Calculated properties

[GGA-PBEsol] V₂GaN MAX phase: electronic density of states near the Fermi level (within about 0.2 eV) = 0.773 states/eV per atom
[r2SCAN+SOC] BaRuCoAs₂ (space group I-4m2): electronic density of states near the Fermi level (within about 0.2 eV) = 0.427 states/eV per atom
[HSE03] CaRuRhP2 (space group I-4m2), on the lattice of SrRuRhP2: electronic density of states near the Fermi level (within about 0.2 eV) = 0.274 states/eV per atom
[WC] TaZr₂ (space group Cmmm): electronic density of states near the Fermi level (within about 0.2 eV) = 1.785 states/eV per atom
[r²SCAN] HfMnAu₄ (space group C2/m), +1.5% shear strain between [010] and [100]: electronic density of states near the Fermi level (within about 0.2 eV) = 0.318 states/eV per atom, spin polarization ratio near the Fermi energy = 20.83 %, largest single-site spin moment (m_max) = 4.359 μB, strain energy = 0.882 meV atom⁻¹, shear stress component = 1.053 GPa
[r²SCAN] Mg₅Cu₃ (space group Cmmm): electronic density of states near the Fermi level (within about 0.2 eV) = 0.280 states/eV per atom
[HISS] CoPdNi₄ (space group P3m1), +1.2% uniaxial strain along [11-20] (remark: doubtful: the cell isn't fully relaxed): electronic density of states near the Fermi level (within about 0.2 eV) = 0.258 states/eV per atom, spin polarization ratio near the Fermi energy = -12.55 %, largest single-site spin moment (m_max) = 2.403 μB, strain energy = -58.59 meV atom⁻¹, uniaxial stress (tension positive) = -1.984 GPa
[r²SCAN] Sc₂GaP (space group Cmcm), +0.5% biaxial strain in the (001) plane: electronic density of states near the Fermi level (within about 0.2 eV) = 0.479 states/eV per atom, strain energy = 0.434 meV atom⁻¹, average in-plane stress (σ_xx + σ_yy)/2 (tensile > 0) = 0.740 GPa
[HISS+SOC] LaNb₂Al₄ (space group I4/mmm): electronic density of states near the Fermi level (within about 0.2 eV) = 0.504 states/eV per atom
[LDA (VWN)] TiIrCu (space group Cmcm), at 2.5 GPa: electronic density of states near the Fermi level (within about 0.2 eV) = 0.433 states/eV per atom
[LDA] TiZr₂Mo (space group Fm-3m): electronic density of states near the Fermi level (within about 0.2 eV) = 1.897 states/eV per atom, Fermi velocity averaged over the Fermi surface = 3.496 10⁵ m/s, Voigt–Reuss–Hill shear modulus = 18.31 GPa, modulus of elasticity (Hill average) = 52.59 GPa, single-crystal elastic constant C11 = 171.7 GPa, single-crystal elastic constant C12 = 120.6 GPa
[HSE06] Nb4Mo (space group I4/m), +1% biaxial strain in the (001) plane: electronic density of states near the Fermi level (within about 0.2 eV) = 0.894 states/eV per atom
[r²SCAN] BaLaTe₂ (space group P4/mmm): electronic density of states near the Fermi level (within about 0.2 eV) = 0.463 states/eV per atom, Fermi velocity averaged over the Fermi surface = 5.805 10⁵ m/s
[r²SCAN] zirconium carbosulfide MAX phase, +1.5% biaxial strain in the (10-10) plane: electronic density of states near the Fermi level (within about 0.2 eV) = 0.210 states/eV per atom, strain energy = 7.737 meV atom⁻¹, average in-plane stress (σ_xx + σ_yy)/2 (tensile > 0) = 5.215 GPa
[GGA-PBEsol] Ba₂Co₂OSe₂F₂ (space group I4/mmm): electronic density of states near the Fermi level (within about 0.2 eV) = 0.502 states/eV per atom, spin polarization ratio near the Fermi energy = -45.50 %, Voigt–Reuss–Hill shear modulus = 34.51 GPa, modulus of elasticity (Hill average) = 89.48 GPa, single-crystal elastic constant C11 = 130.5 GPa, single-crystal elastic constant C12 = 75.87 GPa
[optB88-vdW] WMoSn (space group I4/mmm), +1% biaxial strain in the (001) plane, other dimensions held: electronic density of states near the Fermi level (within about 0.2 eV) = 0.361 states/eV per atom
[N12] MgHfZn (space group P4/nmm): electronic density of states near the Fermi level (within about 0.2 eV) = 0.589 states/eV per atom, Voigt–Reuss–Hill shear modulus = 41.91 GPa, modulus of elasticity (Hill average) = 106.0 GPa, single-crystal elastic constant C11 = 117.8 GPa, single-crystal elastic constant C12 = 37.15 GPa, single-crystal elastic constant C13 = 67.56 GPa
[GGA-PBEsol] Hf₃C₂F (space group P-3m1), on the lattice of Hf3C2N: electronic density of states near the Fermi level (within about 0.2 eV) = 0.328 states/eV per atom
[GGA-PBEsol] Mg₂Pd₂Al (space group Immm): electronic density of states near the Fermi level (within about 0.2 eV) = 0.373 states/eV per atom, Voigt–Reuss–Hill shear modulus = 35.50 GPa, modulus of elasticity (Hill average) = 94.44 GPa, isotropic Poisson ratio (VRH) = 0.330, longitudinal sound speed in the polycrystalline material = 5.012 km s⁻¹, S-wave velocity of the polycrystalline material = 2.523 km s⁻¹
[HSE06] Au₂In₂Sb (space group P-3m1) (remark: doubtful): electronic density of states near the Fermi level (within about 0.2 eV) = 0.361 states/eV per atom
[OFR2] rock-salt HfN (space group Fm-3m), +1.2% uniaxial strain along [111]: electronic density of states near the Fermi level (within about 0.2 eV) = 0.301 states/eV per atom, Fermi velocity averaged over the Fermi surface = 10.83 10⁵ m/s, strain energy = 1.506 meV atom⁻¹, uniaxial stress (tension positive) = 3.939 GPa
[TM] Ca3ZnAg2 (space group P4/mmm): electronic density of states near the Fermi level (within about 0.2 eV) = 0.770 states/eV per atom
[HSE06] CV₂ (space group P-3m1), +3% uniaxial strain along [0001]: electronic density of states near the Fermi level (within about 0.2 eV) = 0.262 states/eV per atom, strain energy = 12.87 meV atom⁻¹, uniaxial stress (tension positive) = 12.18 GPa
[HSE12s+SOC] InCu₃O₂ (space group R-3m), at 15 GPa: electronic density of states near the Fermi level (within about 0.2 eV) = 0.094 states/eV per atom
[HSE06] CoCu₂In₂ (space group P3m1), at 4 GPa: electronic density of states near the Fermi level (within about 0.2 eV) = 0.290 states/eV per atom
[HSE06] Ta₂NbAsP₂ (space group Amm2), -3% uniaxial strain along [001]: electronic density of states near the Fermi level (within about 0.2 eV) = 0.125 states/eV per atom, strain energy = 11.23 meV atom⁻¹, uniaxial stress (tension positive) = -7.557 GPa
[OFR2] SrMgPt₂Ga₄ (space group Amm2): electronic density of states near the Fermi level (within about 0.2 eV) = 0.325 states/eV per atom
[MS-PBEl] YAgGe (space group P6₃mc): electronic density of states near the Fermi level (within about 0.2 eV) = 0.136 states/eV per atom
[HISS] Pt₂Al₃ (space group R-3m) (remark: doubtful): electronic density of states near the Fermi level (within about 0.2 eV) = 0.227 states/eV per atom
[WC] TiIr7 (space group Fm-3m): electronic density of states near the Fermi level (within about 0.2 eV) = 0.629 states/eV per atom
[HSE06] La2AlSi (space group Amm2): electronic density of states near the Fermi level (within about 0.2 eV) = 0.717 states/eV per atom, Fermi velocity averaged over the Fermi surface = 3.304 10⁵ m/s, Voigt–Reuss–Hill shear modulus = 34.39 GPa, modulus of elasticity (Hill average) = 86.15 GPa, isotropic Poisson ratio (VRH) = 0.253, longitudinal sound speed in the polycrystalline material = 4.549 km s⁻¹
[GGA-PBEsol] iron monoboride (space group Cmcm), +2.25% shear strain between [100] and [001]: electronic density of states near the Fermi level (within about 0.2 eV) = 0.804 states/eV per atom, Fermi velocity averaged over the Fermi surface = 2.487 10⁵ m/s, spin polarization ratio near the Fermi energy = -55.85 %, largest single-site spin moment (m_max) = 1.167 μB, strain energy = 2.764 meV atom⁻¹, shear stress component = 5.091 GPa; vs measured: unstrained FeB (Pnma): ordered moment 1.1 μB (for Fe, 4 K, magnetisation)